DFT results

r2SCAN meta-GGA predicts that HfZr2Bi3 (Cmcm) has a volume of 25 Å³/atom. In experiments on Ag3CuS2 (I41/amd), the volume is 18.41 Å³/atom (diffraction). r2SCAN meta-GGA gives Ag3CuS2 (I41/a) a volume of 19 Å³/atom. r²SCAN+rVV10 gives RbBiCdTe3 (Cmcm) a volume of 36 Å³/atom. Measurements on As2SO6 (P21212) find a volume of 14.12 Å³/atom (diffraction). r²SCAN+rVV10 predicts that As2SO6 (P21212) has a volume of 14 Å³/atom. r2SCAN meta-GGA gives ThW2SiC (Cmcm) a volume of 17 Å³/atom. r²SCAN0 gives Ba24Sr7MgO32 (R3m) a volume of 20 Å³/atom. r2SCAN meta-GGA gives Ta6Nb5 (C2/m) a volume of 18 Å³/atom. When WC (P-6m2) is measured, the volume is 10.38 Å³/atom (300 K, diffraction). DFT (PBEsol) gives alpha-WC a volume of 10 Å³/atom. vdW-DF-cx gives 1T-CrTe2 (P-3m1) a volume of 25 Å³/atom. r2SCAN meta-GGA gives Ru2BeSi (Fm-3m) a volume of 12 Å³/atom. r2SCAN meta-GGA predicts that Sr3Ga3Ge2NbO14 (P321) has a volume of 14 Å³/atom. r2SCAN meta-GGA predicts that Cu2HgSnTe2S2 (C2) has a volume of 25 Å³/atom. r²SCAN+rVV10 predicts that In2AlN3 (I-4m2) has a volume of 14 Å³/atom. r²SCAN+rVV10 predicts that KHf4S8 (R-3m) has a volume of 27 Å³/atom. Experimentally, BaAs2 (Pc) has a volume of 28.99 Å³/atom (diffraction). r²SCAN+rVV10 gives BaAs2 (P21/m) a volume of 29 Å³/atom. r2SCAN meta-GGA predicts that SrCa3Pt (Pbcm) has a volume of 35 Å³/atom.